Computed values

PdCdAs in F4̄3m, no. 216; r²SCAN+rVV10; formation energy: -0.24 eV/atom
PtRhO2 in R-3m; DFT-PBEsol; mass per unit volume: 11.76 g/cm3; N(EF): 0.10 per eV per atom
LiMgNiSi in F4̄3m, no. 216; DFT-r2SCAN; mass per unit volume: 3.88 g/cm3; energy of cohesion: 3.48 eV/atom; N(EF): 0.32 per eV per atom
cadmium thiocyanate in C2/m, no. 12; r²SCAN+D4; magnetic moment per atom: 0.00 μ_B/atom
MgZnPI in Pna2₁, no. 33; DD-r²SCANH with spin-orbit coupling; DD-r2SCANH minimum direct gap minus fundamental gap: 0.00 eV
potassium tetrabromoplatinate(II) in P4/mmm, no. 123; r²SCAN+rVV10 (remark: without LO-TO splitting); highest Γ-point phonon frequency: 228 cm^-1 [lab value: highest zone-centre phonon = 232 cm⁻¹ (powder, far-infrared transmission)]
RbTlF₄ in Pbcm, no. 57; DFT-r2SCAN; calculated energy band gap: 3.36 eV
Sr₃Sb₂O₃Te₃ in R3m, no. 160; r²SCAN+rVV10; calculated minimum direct band gap: 1.43 eV
Heusler LuCu2In in Fm-3m, compare: mixture; LDA against the same mixture; LDA decomposition energy (compound minus competing-phase mixture): 32 meV/atom
ordered K₀.₂₅Li₀.₇₅F in P4mm, no. 99, without spin polarization; r²SCAN+U; mass per unit volume: 2.23 g/cm3
CaAu₆Ge₂ in P4/mmm, no. 123; DFT-r2SCAN; V/N: 19.2 A^3/atom
D03 Fe₃Ge; phonons alone in PBEsol, with the spins held in order, at 300 K; ρph(300 K): 11.14 μΩ cm; electron mean free path due to electron-phonon scattering at 300 K: 14.9 nm
HfTaNiP in P2₁/m, no. 11; r²SCAN, with a core hole; mean EB(Ni 2p3/2) with the core hole included: 853.05 eV; site-to-site spread in Ni 2p3/2 binding energy (max − min): 0.00 eV
MoSi2P4 in P63/mmc; r²SCAN+rVV10; magnetic moment per atom: 0.00 μ_B/atom
TaWO₅(ClO₂) in P1̄, no. 2; r²SCAN+rVV10; frequency of the lowest-lying optical mode: 34 cm^-1; highest phonon frequency at Γ with the non-analytical term correction: 1010 cm^-1; total hyperbolic bandwidth: 780 cm^-1; frequency of the softest polar mode: 48 cm^-1
CsBrCl₄ in P2₁/c, no. 14; r²SCAN+rVV10; magnetic moment per atom: 0.00 μ_B/atom
YPd₅Al₂ in I4/mmm, no. 139; DFT-r2SCAN; magnetic moment per atom: 0.00 μ_B/atom
Mg₂MnAsN in P4/mmm, no. 123; DFT-r2SCAN; formation energy: -0.73 eV/atom
PaS in Fm3̄m, no. 225; DFT-PBEsol; V/N: 20.2 A^3/atom
MnIrS₄ in P2₁/c, no. 14; DFT-r2SCAN; magnetic moment per atom: 0.00 μ_B/atom
MgZnGeTe₃ in P3m1, no. 156; r²SCAN+rVV10; mass per unit volume: 5.05 g/cm3; E_hull (compound itself excluded from the hull): 70 meV/atom; energy of cohesion: 2.99 eV/atom
Ca₂VN₃ in C2/c, no. 15; r²SCAN+rVV10; V/N: 13.8 A^3/atom [lab value: volume = 14.09 Å³/atom (293 K, diffraction)]
Au2BrCl in I41md; DFT-HSE06; calculated minimum direct band gap: 2.28 eV
PtGeSe in Pmn2₁, no. 31; DFT-r2SCAN; V/N: 19.2 A^3/atom [lab value: PtGeSe (Pca21): volume = 18.24 Å³/atom (diffraction)]
cubic sodium tantalate in Pm3̄m, no. 221; DFT-r2SCAN; formation energy: -2.87 eV/atom [lab value: NaTaO3 (orthorhombic perovskite, Pnma): formation enthalpy = -1378 kJ/mol (powder, 298 K, oxide melt solution calorimetry with thermochemical cycle)]
CaBe₂As₂ in P3̄m1, no. 164; DFT-HSE06; calculated energy band gap: 1.25 eV
LaCuSb₂ in P4/nmm, no. 129, wavelength: 633, thickness: 10; r²SCAN+rVV10, from the optical spectrum; intraband plasma frequency: 4.67 eV
K₂NaAlAs₂ in Ibam, no. 72; r²SCAN+rVV10; calculated minimum direct band gap: 1.93 eV
Fr₂NaAsI₆ in Fm3̄m, no. 225; r²SCAN+rVV10 (remark: without LO-TO splitting); highest Γ-point phonon frequency: 168 cm^-1
α-Zr₂N₂S; r²SCAN, averaged at 300 K; average hole effective mass: 0.50 m_e
RbP₄N₇ in Pnma, no. 62; DFT-r2SCAN; magnetic moment per atom: 0.00 μ_B/atom
Ba₂PdO₃ in Immm, no. 71; DFT-r2SCAN; magnetic moment per atom: 0.00 μ_B/atom